Computed values

compound & symmetry & system & method & remark & result & observed \\
\hline
Sc2GaN3 & I4/mmm & - & PBEsol & - & volume 10.7 A^3/atom & - \\
trigonal InScYN$_3$ & P3m1, #156 & - & LAK & doubtful & directionally averaged hole effective mass (harmonic mean) 0.460 m_0 & - \\
anatase TiO2 & I41/amd & - & PBE & - & volume 11.7 A^3/atom & volume 12.01 Å³/atom (diffraction) \\
A15 IrV$_3$ & - & - & PET-OMAD-S (machine-learned potential) & - & incompressibility 235 GPa & - \\
KLaO2 & R-3m & - & PET-OMAD-S (machine-learned potential) & - & C44 45.62 GPa; Poisson's ratio (Voigt–Reuss–Hill average) 0.212; v$_L$ (polycrystal) 6.273 km/s; polycrystalline transverse sound velocity 3.792 km/s; Debye temperature Θ$_D$ from the average sound velocity 476.4 K & - \\
MoP & P-6m2 & -1.5% uniaxial strain along [11-20] & PET-OMAD-S (machine-learned potential) & - & strain energy per atom 2.100 meV/atom; uniaxial normal stress (compression negative) -3.317 GPa & - \\
tetragonal PtAl$_2$ & I4/mmm, #139 & - & PBEsol & - & wavenumber of the lowest-lying optical phonon at the Brillouin zone centre (negative if imaginary) 157.9 cm^-1 & - \\
B2 MoW & Pm$\bar{3}$m, #221 & - & PBEsol & doubtful & mean Fermi speed 5.948 10⁵ m/s & - \\